With r2SCAN+rVV10, we obtain for Lu2Si4TaNbO16 (#115) (remark: doubtful: it includes the strain energy of another functional's geometry) a mixing enthalpy with respect to I-4m2 LuSi2NbO8 and I-4m2 LuSi2TaO8 of -0.001 meV/atom.
Calculations on a (10-10) slab of Zr-Ti compound ZrTi (#164) (d_slab = 7.9 Å) with DFT-PBEsol yield a WF of 3.88 eV.
Calculations on C substituting for N (next to 3 In and 3 Sc) in Sc3InN4 (R-3m) (25% C) with DFT-PBEsol yield a lattice parameter a of 3.206 Å, a lattice constant c of 31.84 Å, an average distance from the dopant site to its 6 nearest neighbors of 2.333 Å and a volume change per atom of 2.856 %.
Calculations on TiSiGe (#13) with DFT-PBEsol yield a DOS near EF (about ±0.4 eV) of 0.358 states/eV per atom.
Calculations on a (110) slab of Mg-Ag-La compound MgAg2La (#225) (d_slab = 10.1 Å) with DFT-PBEsol yield a WF of 2.77 eV.
Calculations on a (010) slab of PdNiSi2 (palladium nickel silicide) (#31) (d_slab = 5.4 Å) with vdW-DF yield a DOS near EF (about ±0.2 eV) of 0.720 states/eV per atom.
Calculations on a neutral Ti-on-Ba antisite (Ti_Ba) in Ba2ZrTiO6 (barium zirconium titanium oxide) (#225) (periodic cell with 30 atoms) with DFT-PBEsol yield an average nearest-neighbor outward relaxation at the defect site of -0.042 Å and a maximum host-atom displacement Δr_max of 0.594 Å.
With DFT (r2SCAN), we obtain for a neutral Al monovacancy (V_Al) in Ir-Rh-Al compound IrRhAl2 (#123) (relative to the pure elements, supercell of 32 atoms) an E_form of 2.25 eV.
With hybrid DFT (HSE06), we obtain for a Sb substitutional on Pb (Sb_Pb) in a sheet of PbBr2 (lead bromide) (25% Sb doping) a computed gap between the highest occupied and lowest unoccupied levels of 1.379 eV, a net μ_spin per cell of 1 Bohr magnetons and a largest atomic spin magnetic moment of 0.408 Bohr magnetons.
Calculations on a neutral C-on-N antisite (C_N) (next to 6 Mo) in TiMoCN (#156) (periodic cell with 32 atoms) with DFT-PBEsol yield a DOS near EF (about ±0.4 eV) of 0.362 states/eV per atom.
With DFT-PBE, we obtain for a neutral P monovacancy (V_P) in MgSnP2 (magnesium tin phosphide) (#122) (periodic cell with 32 atoms) an average nearest-neighbor outward relaxation at the defect site of 0.028 Å and a maximum host-atom displacement Δr_max of 0.356 Å.
Calculations on a (0001) slab of Fe-Co compound FeCo2 (#164) (d_slab = 12.3 Å) with MEAM (force field) yield a γ_surf of 1.91 J/m².
With DFT-PBEsol, we obtain for a (001) slab of B20 CoSi (#198) (d_slab = 8.8 Å) a mean distance to the closest neighbouring atom of 2.289 Å, a z_max − z_min of the slab's atomic positions of 7.280 Å and a shortest interatomic distance of 2.267 Å.
Measurements on AlN (P63mc) find an electron affinity of 1.9 eV. Calculations on the (110) surface of AlN (F-43m) (7.8 Å film) with DFT-PBE yield an electron affinity (EA) of 3.20 eV.
With DFT-PBE, we obtain for a neutral Ge vacancy (site 3 of 5) in Ge5Si3 (P3m1) (32-atom cell, Ge-rich) (remark: doubtful: it includes the strain energy of another functional's geometry) an E_form of 1.83 eV.
Calculations on the (11-20) surface of InGa4As4Sb (R3m) (8.3 Å film) with PBE+D3(BJ) yield an electron affinity (EA) of 3.78 eV.
With DFT (r2SCAN), we obtain for a (010) slab of Ta-W-Mo compound Ta2W2Mo (#8) (d_slab = 6.7 Å) (remark: doubtful) a DOS near EF (about ±0.2 eV) of 0.834 states/eV per atom.
Calculations on Sn2CGe (R3m) with MACE-MPA-0 (machine-learned potential) yield a lowest zone-center optical phonon frequency (negative if imaginary) of 59.57 cm-1.
With DFT-PBEsol, we obtain for a Hg substitutional on Al (Hg_Al) (4-fold site) in olivine-type MgAl2S4 (1 of 8 replaced) a substitutional energy of 3.86 eV.
Calculations on ZrTiFe2H2 (Amm2) with MACE-MPA-0 (machine-learned potential) yield a lowest zone-center optical phonon frequency (negative if imaginary) of 102.3 cm-1.
In experiments on CdTe (F-43m), the electron affinity is 4.28 eV. Calculations on a (10-10) slab of wurtzite CdTe (#186) (d_slab = 4.0 Å) with DFT-PBEsol yield an electron affinity (EA) of 3.58 eV.
With DFT (LDA), we obtain for a (11-20) slab of L11 NiCu (d_slab = 3.7 Å) a DOS near EF (about ±0.2 eV) of 1.629 states/eV per atom.
Calculations on a neutral Pt interstitial in PtSeTe (P3m1) (27-atom cell, from the pure elements) with SCAN (remark: doubtful: it includes the strain energy of another functional's geometry) yield an E_form of 2.02 eV.
Experiment gives TiSi2 (Fddd) a volume of 14.14 Å³/atom (diffraction). With DFT (r2SCAN), we obtain for C49 TiSi2 (#63) an average volume per atom of 14.2 Å³/atom.
Calculations on a (110) slab of zinc-blende SiGe (H-terminated 9.8 Å slab) with revTPSS (remark: doubtful: it includes the strain energy of another functional's geometry) yield a surface energy γ relative to the bulk crystal and gas-phase H2 of 0.249 J/m².
Calculations on a (11-20) slab of CrMoCN (#156) (d_slab = 8.4 Å) with DFT-PBE (remark: doubtful) yield a DOS near EF (about ±0.2 eV) of 0.539 states/eV per atom.
Calculations on a neutral Br-on-Cl antisite in LiBiCl2Br2 (Cmmm) (24-atom cell) with HSE06@PBE yield a computed max. energy gap near EF of 3.098 eV and a computed gap between the highest occupied and lowest unoccupied levels of 3.098 eV.
With DFT-PBE, we obtain for a (010) slab of YSc3InN5 (yttrium scandium indium nitride) (#44) (d_slab = 9.2 Å) an E_vac − E_VBM of 3.77 eV.
With DFT-PBEsol, we obtain for a (11-20) slab of InBP2 (#156) (d_slab = 3.6 Å) a mean distance to the closest neighbouring atom of 2.029 Å, a z_max − z_min of the slab's atomic positions of 2.638 Å and a shortest interatomic distance of 1.870 Å.
Calculations on GaAlNP (R3m) with PET-MAD-S 1.6 (machine-learned potential) (remark: without LO-TO splitting) yield a highest phonon wavenumber at q = 0 (without LO–TO splitting) of 653 cm-1.
Calculations on Mg2AsCl (#160) with PET-MAD-S 1.6 (machine-learned potential) yield an average volume per atom of 26.4 Å³/atom.
Calculations on LiGaCl4 (lithium gallium chloride) (#12) with DFT (r2SCAN) (remark: doubtful: it includes the strain energy of another functional's geometry) yield a formation energy from the elements of -1.53 eV atom⁻¹.